First-principles data

Q: What does DFT-PBE give for AuGaAl (F-43m)?
A: The unit cell dimension a is 6.106 Å, the crystallographic density Dx is 8.570 g/cm3 and the nearest-neighbor distance averaged over all atoms is 2.644 Å.

Task: estimate the PBE+U result for orthorhombic NiSO3 (Pnma, #62).
Answer: unit cell dimension a 5.987 Å, b 7.565 Å and unit-cell parameter c 4.761 Å

Task: estimate the DFT-PBE result for orthorhombic Ba2CaHf3O9 (Amm2, #38) (-1.2% uniaxial strain along [100]).
Answer: unit cell dimension a 4.113 Å, b 5.911 Å, unit-cell parameter c 17.81 Å, crystallographic density Dx 7.626 g/cm3, nearest-neighbor distance averaged over all atoms 2.194 Å and distance from barium to the closest atom in its first coordination shell 2.866 Å

Task: estimate the DFT-PBE result for Cd4SSe2Te (Pm) (-1.5% uniaxial strain along [010]).
Answer: unit cell dimension a 7.226 Å, b 4.348 Å, unit-cell parameter c 7.691 Å, crystallographic density Dx 5.272 g/cm3, nearest-neighbor distance averaged over all atoms 2.647 Å and distance from tellurium to the closest atom in its first coordination shell 2.798 Å

Task: estimate the DFT-PBEsol result for AgCuS (Cmcm) (at 5 GPa).
Answer: unit cell dimension a 3.970 Å, unit-cell parameter c 7.367 Å, crystallographic density Dx 7.159 g/cm3, nearest-neighbor distance averaged over all atoms 2.287 Å, distance from copper to the closest atom in its first coordination shell 2.207 Å and distance from Cu to its farthest first-shell neighbor 2.263 Å
When AgCuS (stromeyerite, Cmcm) at ambient pressure is measured, the density is 6.194 g/cm³ (X-ray density). When AgCuS (Cmcm) is measured, a = 4.06, b = 6.66, c = 7.99 Å (diffraction, on the paper's own axes).

Task: estimate the DFT (r2SCAN) result for YCuTi2O6 (Pmn21).
Answer: unit cell dimension a 7.460 Å, b 5.676 Å, unit-cell parameter c 5.202 Å, crystallographic density Dx 5.190 g/cm3 and nearest-neighbor distance averaged over all atoms 1.930 Å

Q: What does PBE+D3(BJ) give for monoclinic As2Se3 (C2/m, #12) (-2% uniaxial strain along [001])?
A: The unit cell dimension a is 13.30 Å, the b is 3.770 Å, the unit-cell parameter c is 9.091 Å, the crystallographic density Dx is 5.670 g/cm3, the nearest-neighbor distance averaged over all atoms is 2.543 Å and the distance from arsenic to the closest atom in its first coordination shell is 2.467 Å.
Measurements on As2Se3 (C2/m) find a = 13.37, b = 3.73, c = 9.31 Å (powder, diffraction, on the paper's own axes). Measurements on unstrained As2Se3 (amorphous, glass) find a density of 4.64 g/cm³.

Task: estimate the DFT-PBEsol result for a sheet of PbSe.
Answer: unit cell dimension a 4.324 Å, nearest-neighbor distance averaged over all atoms 2.790 Å and distance between the outermost atomic planes 2.836 Å

Task: estimate the PBE+D3(BJ) result for hexagonal LiC12 (P6/mmm, #191) (-1.2% uniaxial strain along [1-100]).
Answer: unit cell dimension a 4.253 Å, unit-cell parameter c 6.976 Å, crystallographic density Dx 2.280 g/cm3, nearest-neighbor distance averaged over all atoms 1.489 Å, distance from lithium to the closest atom in its first coordination shell 2.330 Å and distance from Li to its farthest first-shell neighbor 2.340 Å
As measured, unstrained LiC12 (P6/mmm) has a = 4.29, c = 7.02 Å (in situ neutron powder diffraction).

Task: estimate the rVV10 result for rhombohedral AlB2N3 (R32, #155) (at 1 GPa).
Answer: unit cell dimension a 4.709 Å, unit-cell parameter c 19.03 Å, crystallographic density Dx 2.471 g/cm3, nearest-neighbor distance averaged over all atoms 1.534 Å, distance from nitrogen to the closest atom in its first coordination shell 1.394 Å and distance from N to its farthest first-shell neighbor 1.571 Å

Task: estimate the DFT (r2SCAN) result for trigonal CaZn2Sb2 (P-3m1, #164) (at 1.5 GPa).
Answer: unit cell dimension a 4.407 Å, unit-cell parameter c 7.383 Å, crystallographic density Dx 5.541 g/cm3, nearest-neighbor distance averaged over all atoms 2.773 Å, distance from antimony to the closest atom in its first coordination shell 2.672 Å and distance from Sb to its farthest first-shell neighbor 2.766 Å
When CaZn2Sb2 (trigonal CaAl2Si2 type, P-3m1) at ambient pressure is measured, a = 4.434, c = 7.449 Å (173 K, single crystal x-ray diffraction).

Task: estimate the DFT-PBEsol result for hexagonal NiIn2SnO6 (P-6m2, #187).
Answer: unit cell dimension a 3.504 Å, unit-cell parameter c 11.60 Å, crystallographic density Dx 6.769 g/cm3 and nearest-neighbor distance averaged over all atoms 2.001 Å

Task: estimate the rev-vdW-DF2 result for orthorhombic Al3B5N8 (Pmm2, #25).
Answer: unit cell dimension a 5.453 Å, b 6.232 Å, unit-cell parameter c 4.827 Å, crystallographic density Dx 2.501 g/cm3, nearest-neighbor distance averaged over all atoms 1.519 Å and distance from boron to the closest atom in its first coordination shell 1.389 Å

Task: estimate the DFT-PBEsol result for tetragonal FePdNiPt (P4/mmm, #123).
Answer: unit cell dimension a 3.775 Å, unit-cell parameter c 7.325 Å, crystallographic density Dx 13.23 g/cm3 and nearest-neighbor distance averaged over all atoms 2.573 Å

Task: estimate the DFT-PBEsol result for orthorhombic Ru2RhCo (Pmm2, #25) (+1% biaxial strain in the (001) plane).
Answer: unit cell dimension a 2.692 Å, b 4.205 Å, unit-cell parameter c 4.539 Å, crystallographic density Dx 11.76 g/cm3, nearest-neighbor distance averaged over all atoms 2.585 Å and distance from cobalt to the closest atom in its first coordination shell 2.571 Å

Task: estimate the DFT-PBE result for WZ AlAs (+3% biaxial strain in the (0001) plane).
Answer: unit cell dimension a 4.165 Å, unit-cell parameter c 6.564 Å, crystallographic density Dx 3.432 g/cm3, nearest-neighbor distance averaged over all atoms 2.496 Å, distance from arsenic to the closest atom in its first coordination shell 2.496 Å and distance from As to its farthest first-shell neighbor 2.530 Å
In the lab, unstrained AlAs (phase not stated) shows a density of 3760 kg/m³ (4 K).

Q: What does DFT (r2SCAN) give for HfTi4C2N3 (R3m) (+1% biaxial strain in the (0001) plane)?
A: The unit cell dimension a is 3.108 Å, the unit-cell parameter c is 37.27 Å, the crystallographic density Dx is 6.967 g/cm3, the nearest-neighbor distance averaged over all atoms is 2.165 Å, the distance from titanium to the closest atom in its first coordination shell is 2.136 Å and the distance from Ti to its farthest first-shell neighbor is 2.202 Å.

Q: What does DFT-PBEsol give for tetragonal TlGaBi2 (P4/mmm, #123)?
A: The unit cell dimension a is 4.714 Å, the unit-cell parameter c is 5.000 Å, the crystallographic density Dx is 10.34 g/cm3, the nearest-neighbor distance averaged over all atoms is 3.333 Å, the distance from bismuth to the closest atom in its first coordination shell is 3.333 Å and the distance from Bi to its farthest first-shell neighbor is 3.436 Å.

Task: estimate the DFT-PBE result for orthorhombic BiSbO4 (Cmmm, #65) (+2.4% uniaxial strain along [001]).
Answer: unit cell dimension a 7.131 Å, b 7.391 Å, unit-cell parameter c 3.389 Å, crystallographic density Dx 7.340 g/cm3, nearest-neighbor distance averaged over all atoms 2.080 Å and distance from antimony to the closest atom in its first coordination shell 1.968 Å

Task: estimate the DFT-PBE result for FeB-type TiSi (at 4 GPa).
Answer: unit cell dimension a 6.460 Å, b 3.621 Å, unit-cell parameter c 4.968 Å, crystallographic density Dx 4.342 g/cm3, nearest-neighbor distance averaged over all atoms 2.467 Å and distance from silicon to the closest atom in its first coordination shell 2.387 Å
Experiment gives TiSi (Pnma) a = 6.55, b = 3.64, c = 4.99 Å (published cell of synthetic TiSi, on the paper's own axes). Experiment gives TiSi (orthorhombic, Pnma) at ambient pressure a density of 4.32 g/cm³ (theoretical density).

Q: What does DFT (r2SCAN) give for monoclinic Ag5CuSn2 (Pm, #6) (+1% uniaxial strain along [010])?
A: The unit cell dimension a is 7.864 Å, the b is 4.730 Å, the unit-cell parameter c is 7.876 Å, the crystallographic density Dx is 9.616 g/cm3, the nearest-neighbor distance averaged over all atoms is 2.873 Å and the distance from copper to the closest atom in its first coordination shell is 2.785 Å.

Q: What does DFT-PBEsol give for orthorhombic PbAl2S4 (Cccm, #66)?
A: The unit cell dimension a is 5.919 Å, the b is 10.29 Å, the unit-cell parameter c is 10.35 Å, the crystallographic density Dx is 4.105 g/cm3, the nearest-neighbor distance averaged over all atoms is 2.369 Å and the distance from aluminum to the closest atom in its first coordination shell is 2.248 Å.
Measurements on PbAl2S4 (tetragonal) find a density of 4.08 g/cm³ (X-ray density).

Task: estimate the PBE+D3(BJ) result for hexagonal In2SeS (P63mc, #186).
Answer: unit cell dimension a 3.955 Å, unit-cell parameter c 16.49 Å, crystallographic density Dx 5.065 g/cm3 and nearest-neighbor distance averaged over all atoms 2.598 Å

Task: estimate the PBE+D3(BJ) result for trigonal TaReSe3Te (P3m1, #156) (at 6 GPa).
Answer: unit cell dimension a 3.339 Å, unit-cell parameter c 12.10 Å, crystallographic density Dx 10.40 g/cm3, nearest-neighbor distance averaged over all atoms 2.566 Å, distance from rhenium to the closest atom in its first coordination shell 2.510 Å and distance from Re to its farthest first-shell neighbor 2.515 Å

Q: What does PBE+D3(BJ) give for NbWS3Te (P3m1) (-3% biaxial strain in the (0001) plane)?
A: The unit cell dimension a is 3.131 Å, the unit-cell parameter c is 12.99 Å, the crystallographic density Dx is 7.537 g/cm3, the nearest-neighbor distance averaged over all atoms is 2.494 Å, the distance from tellurium to the closest atom in its first coordination shell is 2.901 Å and the distance from Te to its farthest first-shell neighbor is 2.901 Å.

Task: estimate the PBE+D3(BJ) result for orthorhombic Mo2S3Te (Imm2, #44) (at 6 GPa).
Answer: unit cell dimension a 3.172 Å, b 24.30 Å, unit-cell parameter c 5.456 Å, crystallographic density Dx 6.566 g/cm3, nearest-neighbor distance averaged over all atoms 2.430 Å and distance from tellurium to the closest atom in its first coordination shell 2.657 Å

Q: What does DFT-PBEsol give for orthorhombic MgSiN2 (Pna21)?
A: The unit cell dimension a is 5.277 Å, the b is 6.470 Å, the unit-cell parameter c is 4.994 Å, the crystallographic density Dx is 3.132 g/cm3, the nearest-neighbor distance averaged over all atoms is 1.827 Å and the distance from magnesium to the closest atom in its first coordination shell is 2.070 Å.
In experiments on MgSiN2 (Pna21), a = 5.282, b = 6.459, c = 4.986 Å (293 K, powder XRD, on the paper's own axes) and the density is 3.12 g/cm³ (X-ray density, X-ray powder diffraction).

Task: estimate the DFT-PBEsol result for orthorhombic In3GaPSb3 (Pmm2, #25) (+1.5% biaxial strain in the (001) plane).
Answer: unit cell dimension a 4.488 Å, b 4.494 Å, unit-cell parameter c 12.32 Å, crystallographic density Dx 5.416 g/cm3, nearest-neighbor distance averaged over all atoms 2.686 Å and distance from phosphorus to the closest atom in its first coordination shell 2.620 Å

Task: estimate the DFT (r2SCAN) result for orthorhombic HfZr3Ti2N6 (Amm2, #38) (-3% biaxial strain in the (001) plane).
Answer: unit cell dimension a 4.350 Å, b 4.349 Å, unit-cell parameter c 13.68 Å, crystallographic density Dx 8.112 g/cm3, nearest-neighbor distance averaged over all atoms 2.167 Å and distance from nitrogen to the closest atom in its first coordination shell 2.131 Å

Q: What does DFT-PBEsol give for SrSnBi2 (I4/mmm) (+0.8% uniaxial strain along [110])?
A: The unit cell dimension a is 4.853 Å, the unit-cell parameter c is 20.57 Å, the crystallographic density Dx is 8.561 g/cm3, the nearest-neighbor distance averaged over all atoms is 3.422 Å, the distance from bismuth to the closest atom in its first coordination shell is 3.419 Å and the distance from Bi to its farthest first-shell neighbor is 3.612 Å.

Q: What does DFT-PBEsol give for L10 FePt (P4/mmm) (+1.5% biaxial strain in the (001) plane)?
A: The unit cell dimension a is 2.726 Å, the unit-cell parameter c is 3.657 Å, the crystallographic density Dx is 15.33 g/cm3, the nearest-neighbor distance averaged over all atoms is 2.657 Å, the distance from platinum to the closest atom in its first coordination shell is 2.657 Å and the distance from Pt to its farthest first-shell neighbor is 2.726 Å.
In experiments on unstrained FePt (P4/mmm), a = 2.724, c = 3.72 Å (diffraction). In experiments on unstrained FePt (tetraferroplatinum, tetragonal, P4/mmm), the density is 15.16 g/cm³.

Q: What does DFT-PBE give for CuAu-ordered Ga2SbAs (P-4m2, #115)?
A: The unit cell dimension a is 4.240 Å, the unit-cell parameter c is 5.990 Å, the crystallographic density Dx is 5.184 g/cm3, the nearest-neighbor distance averaged over all atoms is 2.569 Å, the distance from antimony to the closest atom in its first coordination shell is 2.652 Å and the distance from Sb to its farthest first-shell neighbor is 2.652 Å.